Calculated properties

We ran DFT (PBEsol) on a 2D form of GeSSe (in the SnSSe lattice) and found that its minimum optical phonon frequency ω_min at the Γ point (imaginary modes negative) is 128.4 cm-1. When WAlN2 (P63/mmc) is calculated with PET-MAD-S 1.6 (machine-learned potential), the minimum optical phonon frequency ω_min at the Γ point (imaginary modes negative) is 87.74 cm-1. We ran HSE06@PBE on ordered W₀.₂₅Mo₀.₇₅S₂ (Pmm2) and found that its calculated minimum direct band gap is 2.004 eV. When EuH2 (Pnma) (+1.5% biaxial strain in the (001) plane, other dimensions held) is calculated with DFT (PBEsol), the max. atomic spin moment m_s is 6.583 Bohr magnetons, the E_strained − E_unstrained is 1.619 meV atom⁻¹ and the average in-plane stress (tensile positive) is 1.693 GPa. We ran RPBE on a sheet of HfSnS4 (remark: doubtful: it includes the strain energy of another functional's geometry) and found that its formation energy from the elements is -0.87 eV atom⁻¹. When InGaO₃ (R32) ((0001)-plane biaxial strain: -0.5%) is calculated with DFT (PBEsol), the lattice parameter a is 5.257 angstrom, the length of lattice vector c is 13.98 angstrom, the density is 6.923 g/cm^3, the avg. NN distance r_NN is 2.027 angstrom, the smallest first-neighbour distance of oxygen is 1.976 angstrom and the longest O–neighbour distance in the first coordination sphere is 2.086 angstrom. When CsAsF₆ (cesium hexafluoroarsenate) (R-3) (in the RbAsF₆ lattice) is calculated with DFT (PBEsol), the average electron effective mass is 0.92 m0. We ran HSE06@PBE on a 2D form of SnSSe (remark: doubtful) and found that its electron affinity is 5.25 eV. When Li₂ThN₂ (P-3) (under 6 GPa pressure) is calculated with r2SCAN meta-GGA, the volume is 12.4 Å^3/atom. In experiments on Li2ThN2 (P-3) at ambient pressure, the volume is 13.11 Å³/atom (diffraction). We ran PBE+D3(BJ) on CuBiSbCl (P3m1) (in the CuBiAsCl lattice) and found that its avg. NN distance r_NN is 2.510 angstrom and its mean radius of the first coordination shell around the antimony site is 2.508 angstrom. When TaNbAsP (Cm) ((010)-plane biaxial strain: -2.25%) is calculated with DFT-LDA, the density of states within about 0.2 eV of the Fermi energy is 0.153 states/eV per atom. When Sn₂SiC (R3m) (under 6 GPa pressure) is calculated with r2SCAN+rVV10, the volume is 18.5 Å^3/atom. We ran PET-MAD-S 1.6 (machine-learned potential) on Si (silicon) (C2/m) (+3.6% uniaxial strain parallel to [100]) and found that its minimum optical phonon frequency ω_min at the Γ point (imaginary modes negative) is 126.0 cm-1. When Mo₃ReS₈ (P-6m2) ((0001)-plane biaxial strain: -1.5%) is calculated with PBE+D3(BJ), the density of states within about 0.4 eV of the Fermi energy is 0.239 states/eV per atom, the max. atomic spin moment m_s is 0.000 Bohr magnetons, the E_strained − E_unstrained is 4.992 meV atom⁻¹ and the average in-plane stress (tensile positive) is -3.334 GPa. We ran DFT-LDA on SrTaNb2O6 (Amm2) and found that its density of states within about 0.2 eV of the Fermi energy is 0.315 states/eV per atom. When a 2D form of PbSnS₂ (strained +0.75% along both in-plane axes) is calculated with RPBE, the directionally averaged hole effective mass (harmonic mean) is 0.397 m0.